Sc2CrRh5B2 (P4/mbm): calculated and measured properties

Volume: experiment: 13.33 Å³/atom (diffraction) | calculated: DFT (r2SCAN) 13.28 Å³/atom; DFT-PBE 13.43 Å³/atom
Lattice constant a: experiment: 9.352 Å (298 K); 9.337 Å (diffraction) | calculated: DFT-PBE 9.345 Å
Lattice constant c: experiment: 3.058 Å (diffraction); 3.063 Å (298 K) | calculated: DFT-PBE 3.076 Å